Computed values

rhombohedral YAl(BO3)2 (R-3, #148)
functional: HSE06
volume: 9.7 Å³/atom

tetragonal TaGa2 (I4/mmm, #139)
functional: r2SCAN
volume: 16.1 Å³/atom

monoclinic HgGeSiO5 (C2/c, #15)
functional: r2SCAN
volume: 11.2 Å³/atom

Nd3Os4Ge13 (Pm-3n)
functional: r2SCAN
volume: 19.0 Å³/atom

AgAlSi2As4 (I-4)
functional: r2SCAN
volume: 22.3 Å³/atom

orthorhombic CaV3O4 (Cmmm, #65)
functional: r2SCAN+U
volume: 10.8 Å³/atom

HgZn3Si21P3 (P-3m1)
functional: r2SCAN+rVV10
volume: 20.4 Å³/atom

monoclinic germanium (C2/m, #12)
functional: r2SCAN+rVV10
volume: 22.9 Å³/atom
expt.: Ge (Fd-3m): volume = 22.63 Å³/atom (diffraction)

orthorhombic Ba2SmGaS5 (Ima2, #46)
functional: r2SCAN
volume: 25.2 Å³/atom

orthorhombic CsTa28Nb16Bi8 (Amm2, #38)
functional: r2SCAN
volume: 21.1 Å³/atom

rock-salt thorium nitride (Fm-3m, #225), spin-paired calculation
functional: r2SCAN
volume: 17.3 Å³/atom
expt.: ThN (Fm-3m): volume = 17.07 Å³/atom (diffraction)

hexagonal Ti3Ge2N2 (P63/mmc, #194)
functional: r2SCAN
volume: 12.6 Å³/atom

monoclinic K2Sc3Zr6O6N6 (Cm, #8)
functional: r2SCAN
volume: 13.5 Å³/atom

Ni8Al2Si (Cmmm)
functional: r2SCAN
volume: 10.8 Å³/atom

monoclinic Li4CaGd2Al2N6 (C2/m, #12)
functional: r2SCAN
volume: 11.7 Å³/atom

monoclinic Ni5Ge3 (C2/c, #15)
functional: r2SCAN
volume: 12.1 Å³/atom

triclinic NaCmGe38Se8S32 (P-1, #2)
functional: r2SCAN
volume: 21.9 Å³/atom

orthorhombic TaWGaB2 (Pmmn, #59)
functional: r2SCAN
volume: 11.4 Å³/atom

Sc2C (R-3m)
functional: r2SCAN+D4
volume: 17.6 Å³/atom

triclinic Fe3(AsO3)(AsO4)2 (P1, #1)
functional: r2SCAN+U
volume: 15.1 Å³/atom

tetragonal Ca7LaW7SbO32 (P-4, #81)
functional: r2SCAN
volume: 13.1 Å³/atom

monoclinic BaBiTe2F (P21/m, #11)
functional: vdW-DF3-opt2
volume: 31.7 Å³/atom

Ca2HfO3 (P63/mmc)
functional: r2SCAN
volume: 12.7 Å³/atom

monoclinic Y3NiSn3 (C2/m, #12)
functional: r2SCAN
volume: 24.5 Å³/atom